DFT results

Ag2HgGeSe3Te (Cm), P = 3 GPa / r²SCAN (remark: without LO-TO splitting) / ω_max(Γ) 289 cm⁻¹
Pt4AgTiCu4 (Pmmm), P = 20 GPa / EAM (force field) (remark: without LO-TO splitting) / ω_max(Γ) 301 cm⁻¹
PdIn (Pm-3m) / r²SCAN (remark: without LO-TO splitting) / ω_max(Γ) 140 cm⁻¹
Hf2ZrIn3 (Cmmm) / HISS (remark: without LO-TO splitting) / ω_max(Γ) 201 cm⁻¹
SiSe2 (Ibam), P = 6 GPa / HSE06+D3(BJ) (remark: without LO-TO splitting) / ω_max(Γ) 537 cm⁻¹ [observed: SiSe2 (bulk chain structure of edge-sharing tetrahedra, Ibam) at ambient pressure: highest zone-centre phonon 515 cm⁻¹ (Raman)]
HfMo2C3 (P-3m1) / SevenNet-l3i5 (machine-learned potential) (remark: without LO-TO splitting) / ω_max(Γ) 615 cm⁻¹
PtAlSn (F-43m) / r²SCAN (remark: without LO-TO splitting) / ω_max(Γ) 221 cm⁻¹
TiVN (P4/nmm) / HSE (remark: without LO-TO splitting) / ω_max(Γ) 640 cm⁻¹
MgSc2In (P4/mmm) / GGA-PBEsol (remark: without LO-TO splitting) / ω_max(Γ) 268 cm⁻¹
AgCu5 (P4/mmm), at 10 GPa / EAM (force field) (remark: without LO-TO splitting) / ω_max(Γ) 288 cm⁻¹
In3Al2P5 (I-4m2) / PET-OMAD-S (machine-learned potential) (remark: without LO-TO splitting) / ω_max(Γ) 424 cm⁻¹
Cu2GeCl6 (R-3), same cell size and shape as Cu2SnCl6 / r2SCAN+D3(BJ) (remark: without LO-TO splitting) / ω_max(Γ) 281 cm⁻¹
Hf2Se3Te (P3m1), -1.5% uniaxial strain along [1-100] / r2SCAN+D3(BJ) (remark: without LO-TO splitting) / ω_max(Γ) 226 cm⁻¹
HfSeH2 (Pmn2_1) / GGA-PBEsol (remark: without LO-TO splitting) / ω_max(Γ) 1409 cm⁻¹
B2CSe (I-42d) / GGA-PBEsol (remark: without LO-TO splitting) / ω_max(Γ) 980 cm⁻¹
ZnCo2In (P4/mmm) / HSE (remark: without LO-TO splitting) / ω_max(Γ) 279 cm⁻¹